Computed values

GeAsSe [Pnna] (+0.75% [010] uniaxial strain) was studied in N12, where its calculated lowest direct band-gap energy E_dir equals 1.600 eV.
Within PBE0, Sc3AlN4 [Pm-3m] (at 20 GPa) is found to have a calculated lowest direct band-gap energy E_dir of 1.956 eV.
Zn2Cu2Ca3P4 [P-3m1] was studied in WC (remark: doubtful: the gap is so narrow that the bands may be crossed or inverted), where its calculated lowest direct band-gap energy E_dir equals 0.445 eV.
Within optB86b-vdW, AcSr2NaTe2Se2 [P2/m] (+3% uniaxial deformation along [010], cell otherwise fixed) is found to have a calculated lowest direct band-gap energy E_dir of 1.379 eV.
Within HSEsol, Ca2LiNS [P4/mmm] is found to have a calculated lowest direct band-gap energy E_dir of 2.029 eV.
Within r²SCAN, thortveitite-type Sc2Si2O7 ((100)-plane biaxial strain: +3%) is found to have a calculated lowest direct band-gap energy E_dir of 4.771 eV.
CsGeF3 [R3c] was studied in HSE06, where its calculated lowest direct band-gap energy E_dir equals 5.594 eV.
Within HSE06, Al3BP4 [P-4m2] is found to have a calculated lowest direct band-gap energy E_dir of 1.716 eV.
Zn2GeSiN4 [I-4] was studied in HSE06, where its calculated lowest direct band-gap energy E_dir equals 4.012 eV.
Within LDA, CdMg3TeS3 [R3m] (+1% [11-20] uniaxial strain) is found to have a calculated lowest direct band-gap energy E_dir of 1.468 eV.
Within r²SCAN0, CdGeTeO6 [P312] is found to have a calculated lowest direct band-gap energy E_dir of 5.784 eV.
Ga3Os [P4_2/mnm] ((001)-plane biaxial strain: +2.4%) was studied in HSE06, where its calculated lowest direct band-gap energy E_dir equals 1.405 eV.
When unstrained ZnSe (zincblende, F-43m) is measured, the band gap is 2.82 eV (direct). ZnSe [P3m1] ((0001)-plane biaxial strain: +2%) was studied in r²SCAN, where its calculated lowest direct band-gap energy E_dir equals 1.710 eV.
Within HSE12, PtCl2Br2 [P2/m] is found to have a calculated lowest direct band-gap energy E_dir of 2.034 eV.
Within B3LYP+SOC, Pb5S2SeTe2 [C2/m] is found to have a calculated lowest direct band-gap energy E_dir of 0.622 eV.
Within r²SCAN, Ba2AlNbO6 [Fm-3m] (at 3 GPa) is found to have a calculated lowest direct band-gap energy E_dir of 3.510 eV.
InCaSrNaBr6 [R3] (same cell size and shape as NaCaCdInBr6) was studied in HSE03+SOC, where its calculated lowest direct band-gap energy E_dir equals 3.712 eV.
Within SCAN0, Cd3MgS3Se [P3m1] (+2.4% biaxial (0001) strain at constant perpendicular cell length) is found to have a calculated lowest direct band-gap energy E_dir of 2.842 eV.
AlBN2 [Pmn2_1] ((001)-plane biaxial strain: -0.5%) was studied in HSE06, where its calculated lowest direct band-gap energy E_dir equals 6.127 eV.
Within PBEsol, Na2RbSbO4 [I-42m] ((001)-plane biaxial strain: +1%) is found to have a calculated lowest direct band-gap energy E_dir of 2.672 eV.
HfCa6Se2S6 [Fm-3m] was studied in HISS+SOC, where its calculated lowest direct band-gap energy E_dir equals 3.635 eV.
Within HISS, Hg2ZnTe3 [I-4m2] is found to have a calculated lowest direct band-gap energy E_dir of 0.843 eV.
When AlN (F-43m) is measured, the smallest direct gap is 5.93 eV (film, spectroscopic ellipsometry). AlN [F-43m] (+2.4% shear strain between [001] and [110]) was studied in M08-SO, where its calculated lowest direct band-gap energy E_dir equals 8.401 eV.
WInAlO6 [P312] ((10-10)-plane biaxial strain: +1%) was studied in HSE06, where its calculated lowest direct band-gap energy E_dir equals 3.884 eV.